Computed values

r²SCAN gives Ba2F4O3W (Cc, no. 9) a calculated widest gap near the Fermi level of 4.239 eV and a calculated gap between filled and empty levels of 4.239 eV.
BLYP gives alpha-TeO2 (P41212) a calculated widest gap near the Fermi level of 3.111 eV and a calculated gap between filled and empty levels of 3.111 eV. Experiment gives it an optical gap of 3.75 eV (α).
r2SCAN+D3(BJ) gives a substitutional Br impurity at the Cl site (BrCl) in rhombohedral ClOY (1 out of 8) a calculated widest gap near the Fermi level of 4.690 eV and a calculated gap between filled and empty levels of 4.690 eV.
HISS predicts that Al substituting for In (site 1 of 8) in In4P3Sb (P1) (1 in 16) has a calculated widest gap near the Fermi level of 0.684 eV and a calculated gap between filled and empty levels of 0.684 eV.
vdW-DF-cx gives a substitutional Pb impurity at the Zn site (PbZn) in LiNbO3-type O3TiZn (1 out of 8) a calculated widest gap near the Fermi level of 2.045 eV and a calculated gap between filled and empty levels of 2.045 eV. In experiments on undoped O3TiZn (R-3), the band gap is 3.1 eV.
HISS predicts that Cd5Zn2S6Se (R3m) has a calculated widest gap near the Fermi level of 2.566 eV and a calculated gap between filled and empty levels of 2.566 eV.
HSE06 gives a substitutional Ga impurity at the Nb site (GaNb) in Cu3Nb2O8 (P-1, no. 2) (1 out of 4) (remark: not the ground state) a calculated widest gap near the Fermi level of 2.119 eV, a calculated gap between filled and empty levels of 2.119 eV and a largest spin moment on one atom of 0.758 μB. As measured, Cu3Nb2O8 (P-1) has a band gap of 2.5 eV (film, 145 nm, 295 K, UV-vis absorption edge).
HSE06 predicts that a neutral Au vacancy in LaAuSTe (Pbcm) (32-atom cell) has a calculated widest gap near the Fermi level of 1.191 eV and a calculated gap between filled and empty levels of 0.000 eV.
HSE06 predicts that a substitutional Au impurity at the Al site (AuAl) (6-fold site) in brownmillerite Al2Ca2O5 (1 out of 8) has a calculated widest gap near the Fermi level of 3.766 eV and a calculated gap between filled and empty levels of 3.766 eV.
r²SCAN predicts that Cs2NaAuF6 (I4/mmm) has a calculated widest gap near the Fermi level of 3.433 eV and a calculated gap between filled and empty levels of 1.530 eV.
HSE06 gives orthorhombic AgCNS (Pnnm, no. 58) a calculated widest gap near the Fermi level of 3.427 eV and a calculated gap between filled and empty levels of 3.427 eV. Experiment gives AgCNS (C2/c) a band gap of 3.4 eV (powder, nanostructure, diffuse reflectance).
rev-vdW-DF2 gives a neutral O vacancy (site 2 of 2) in Sn3O4 (Pbam) (42-atom cell) a calculated widest gap near the Fermi level of 0.810 eV and a calculated gap between filled and empty levels of 0.810 eV. In experiments on undoped Sn3O4 (phase not stated), the band gap is 2.9 eV (approximate value).